Q: What does GGA-PBEsol give for cubic K2ZrTaO6 (space group Fm-3m, cubic)?
A: The cell volume per atom is 13.6 Å³ per atom.

Q: What does LDA give for CuAu-type NiPt (+2.4% biaxial strain in the (100) plane)?
A: The mean density of states in a window of roughly ±0.2 eV centred on EF is 1.820 states/eV per atom, the average band velocity magnitude at EF is 2.863 10⁵ m/s, the electron spin polarization in an energy window around EF is -23.28 %, the largest single-site spin moment (m_max) is 0.454 μ_B, the ΔE vs. the undeformed cell is 18.33 meV per atom and the average in-plane stress (σxx + σyy)/2 (tensile > 0) is 9.112 GPa.
Experiment gives unstrained Ni0.5Pt0.5 (alloy, Fm-3m) an ordered moment of 0.28 μB (for Ni, magnetic diffuse neutron scattering).

Task: estimate the G0W0+BSE result for Rb3AlF6 (space group I4/mmm).
Answer: lowest direct exciton binding energy 1.454 eV and BSE refractive index at 589 nm 1.398

Q: What does GGA-PBEsol give for monoclinic Lu3ScGe4 (space group Cm, monoclinic) (+1% biaxial strain in the (010) plane)?
A: The mean density of states in a window of roughly ±0.2 eV centred on EF is 0.443 states/eV per atom, the ΔE vs. the undeformed cell is 2.427 meV per atom and the average in-plane stress (σxx + σyy)/2 (tensile > 0) is 1.883 GPa.

Q: What does HSE06 give for tetragonal La2BiAs (space group P4/mmm, tetragonal) (at 0.5 GPa)?
A: The mean density of states in a window of roughly ±0.2 eV centred on EF is 0.054 states/eV per atom.

Q: What does r2SCAN+D3(BJ) give for C7H5NO5 (space group P-1) (-0.75% biaxial strain in the (001) plane)?
A: The theoretical smallest direct gap is 2.692 eV.

Q: What does optB88-vdW give for hexagonal InAl2C (space group P6_3/mmc, hexagonal) (at 4 GPa)?
A: The mean density of states in a window of roughly ±0.2 eV centred on EF is 0.134 states/eV per atom.

Task: estimate the SOGGA result for CdHgO2 (space group P4/nmm).
Answer: mean density of states in a window of roughly ±0.2 eV centred on EF 0.138 states/eV per atom

Q: What does Stillinger-Weber (force field) give for trigonal Cd2HgSe3 (space group P3m1, trigonal) (on the lattice of Cd2HgS3)?
A: The second-order elastic constant C44 is 26.11 GPa, the ν_VRH is 0.323, the longitudinal sound velocity vl (polycrystalline) is 3.876 km s⁻¹, the transverse acoustic velocity vT in polycrystalline form is 1.982 km s⁻¹ and the Debye temperature derived from elastic moduli is 226.2 K.

Task: estimate the r²SCAN result for tetragonal ScTiMn2 (space group P4/mmm, tetragonal) (remark: doubtful).
Answer: cell volume per atom 17.3 Å³ per atom

Q: What does GGA-PBEsol give for tetragonal WFe2Ni5 (space group I4/mmm, tetragonal)?
A: The lowest zone-center optical phonon frequency (negative if imaginary) is 89.50 cm^-1.

Q: What does PBEsol+SOC give for LuRu2GeSi (space group I4mm) (on the lattice of LaRu2GeSi)?
A: The mean density of states in a window of roughly ±0.2 eV centred on EF is 0.556 states/eV per atom.